DFT results

1. YReFe11 intermetallic in #44, (110) slab: DFT-r2SCAN surface energy σ 2.28 J/m²
2. K2SnAs2S6 in #147: r²SCAN+rVV10 volume per atom 25.2 A^3/atom [measured: volume 25.59 Å³/atom (293 K, diffraction)]
3. copper zirconium titanium sulfide (CuZrTiS4) in #74: PBEsol+DMFT at 600 K with a fixed double counting, paramagnetic energy gap from paramagnetic DMFT 0.0 eV, mass renormalisation factor within DMFT 1.34, Sommerfeld coefficient γ per formula unit from DMFT 13.4 mJ/(mol K²), largest unscreened (instantaneous) local moment along one axis within DMFT 1.53 Bohr magnetons, largest long-lived local moment along one axis in paramagnetic DMFT 0.40 Bohr magnetons
4. La3MnBi5 intermetallic in #193: DFT-r2SCAN magnetic moment 0.42 μ_B/atom